Q: What does r2SCAN give for a (100)-oriented NpNi4Pt surface (F-43m)?
A: The electron work function is 4.62 eV.

Task: estimate the r2SCAN, against HSE06's band edges result for Si-site vanadium in 4H-SiC (P6_3mc).
Answer: donor energy level below the bottom of the conduction band 1.66 eV, acceptor energy level E_A measured from the top of the valence band 2.23 eV and depth of the defect's deepest level from the nearer band edge 1.48 eV

Q: What does r2SCAN give for CsCa(CO3)F (P-62m)?
A: The cell volume per atom is 16.2 Å³/atom.
As measured, CsCa(CO3)F (P-62m) has a volume of 16.19 Å³/atom (293 K, diffraction).

Task: estimate the r2SCAN result for Li2AuGe (F-43m).
Answer: cell volume per atom 14.7 Å³/atom
Experimentally, it has a volume of 14.68 Å³/atom (diffraction).

Task: estimate the HSE06 result for Zn3SeS2 (Cc).
Answer: computed E_g^dir 2.90 eV, computed E_gap with SO coupling 2.83 eV, crystallographic density D_x 4.48 g/cm³ and decomposition energy (negative if stable) 6 meV/atom

Task: estimate the r2SCAN result for TbThNi2 (Amm2).
Answer: cell volume per atom 20.6 Å³/atom

Task: estimate the r2SCAN result for Cs12Pb11SiBr24Cl12 (P1).
Answer: cell volume per atom 37.5 Å³/atom

Task: estimate the r2SCAN result for Ca2VWO6 (P2_1/c).
Answer: incompressibility 167 GPa

Task: estimate the r2SCAN result for Ir4Al13 (C2/m).
Answer: minimum site-exchange energy of two unlike atoms 0.91 eV

Task: estimate the r2SCAN+U result for CrP3O9 (P-6c2).
Answer: crystallographic density D_x 2.72 g/cm³ and decomposition energy (negative if stable) 19 meV/atom

Task: estimate the r2SCAN+rVV10 result for InZr2Te4 (P-3m1).
Answer: crystallographic density D_x 6.34 g/cm³, cohesive energy E_c 4.39 eV/atom and DOS at the Fermi level 0.46 per eV per atom

Q: What does PBEsol give for a (10-10)-oriented Ho5Tl4 surface (P6_3/mcm)?
A: The γ_surf is 1.10 J/m^2.

Q: What does PBEsol give for MgAlSi (Pnma)?
A: The total magnetic moment per atom is 0.00 Bohr magnetons per atom.

Q: What does r2SCAN give for CaMg2As2 (P-3m1)?
A: The cell volume per atom is 23.2 Å³/atom.
In experiments on it, the volume is 23.26 Å³/atom (diffraction).

Q: What does r2SCAN give for Zr4Cd2O (C2/m)?
A: The total magnetic moment per atom is 0.00 Bohr magnetons per atom.

Q: What does r2SCAN give for a (100)-oriented La4Ge5Si2 surface (P2/m)?
A: The electron work function is 4.16 eV.